compound & symmetry & case & method & remark & highest zone-center phonon frequency [cm⁻¹] & expt. \\
\hline
NbTe$_{2}$ & - & freestanding sheet & DFT (PBE) & without LO-TO splitting & 241 & - \\
beta-NiMn & - & - & MEAM (force field) & without LO-TO splitting & 311 & - \\
Zn$_{2}$SeTe & No. 156 & +1% isotropic strain within the (0001) plane & PBEsol+D3 & without LO-TO splitting & 233 & - \\
SnSi$_{5}$ & No. 119 & - & DFT (PBEsol) & without LO-TO splitting & 475 & - \\
Sr$_{2}$TlAsI$_{2}$ & No. 187 & +1.5% isotropic strain within the (0001) plane & PET-MAD-S 1.6 (machine-learned potential) & without LO-TO splitting & 163 & - \\
ZrTiS$_{2}$Se$_{2}$ & No. 156 & -4.5% isotropic strain within the (0001) plane & r²SCAN+rVV10 & without LO-TO splitting & 378 & - \\
BaTiO3 & Amm2 & - & DFT (PBEsol) & without LO-TO splitting & 521 & highest zone-centre phonon = 532 cm⁻¹ (Raman scattering) \\
Al$_{2}$B$_{2}$N$_{3}$As & No. 187 & - & rVV10 & without LO-TO splitting & 892 & - \\
SbGa$_{2}$P$_{2}$As & No. 44 & - & PET-MAD-S 1.6 (machine-learned potential) & without LO-TO splitting & 335 & - \\
wurtzite AlAs & P63mc & +1% biaxial strain in the (0001) plane & PBE+D3(BJ) & without LO-TO splitting & 360 & unstrained AlAs (zinc blende, F-43m): highest zone-centre phonon = 363 cm⁻¹ (Raman) \\
InGaSe$_{2}$ & No. 186 & - & rVV10 & without LO-TO splitting & 250 & - \\
4H-SiC & - & [0001] axis strained uniaxially by -0.5% & DFT (PBEsol) & without LO-TO splitting & 917 & unstrained SiC (3-layer polytype, F-43m): highest zone-centre phonon = 795 cm⁻¹ (Raman) \\
TiSi$_{3}$O$_{8}$ & No. 143 & - & DFT (PBE) & without LO-TO splitting & 1192 & - \\
rutile TiO$_{2}$ & No. 136 & - & DFT (PBE) & without LO-TO splitting & 769 & highest zone-centre phonon = 24.78 THz, or 826.6 cm⁻¹ (rutile, B2g mode, Raman scattering) \\
RuNiAl2 & P4/mmm & +3% biaxial strain in the (001) plane & PET-OMat-S (machine-learned potential) & without LO-TO splitting & 401 & - \\
K$_{2}$TaNbO$_{6}$ & No. 123 & +4.5% [100] uniaxial strain, lateral dimensions fixed & DFT-LDA & without LO-TO splitting & 839 & - \\
KAlHf2O6 & P4/mmm & - & SevenNet-0 (machine-learned potential) & without LO-TO splitting & 803 & - \\
trigonal Te & P3121 & at 2 GPa & PBE+D3 & without LO-TO splitting & 127 & Te (P3221) at ambient pressure: highest zone-centre phonon = 141 cm⁻¹ (Raman at room temperature) \\
trigonal Se & P3221 & -3.6% biaxial strain in the (0001) plane & optB88-vdW & without LO-TO splitting & 188 & unstrained Se (trigonal, P3121): highest zone-centre phonon = 237 cm⁻¹ (A1 Raman) \\
Hg$_{3}$STe$_{2}$ & No. 156 & [0001] axis strained uniaxially by -0.75% & PET-OMAD-S (machine-learned potential) & without LO-TO splitting & 240 & - \\
CdHg2S3 & Cm & - & PET-OMAD-S (machine-learned potential) & without LO-TO splitting & 288 & - \\
BaY$_{2}$Zr & No. 187 & - & DFT (PBEsol) & without LO-TO splitting & 168 & - \\
chalcopyrite CuGaSe$_{2}$ & - & [110] axis strained uniaxially by -0.5% & DFT (PBEsol) & without LO-TO splitting & 245 & unstrained CuGaSe2 (I-42d): highest zone-centre phonon = 257 cm⁻¹ (polarised infrared reflectivity) \\
In$_{3}$GaSe$_{3}$S & No. 156 & external pressure of 2 GPa & rVV10 & without LO-TO splitting & 270 & - \\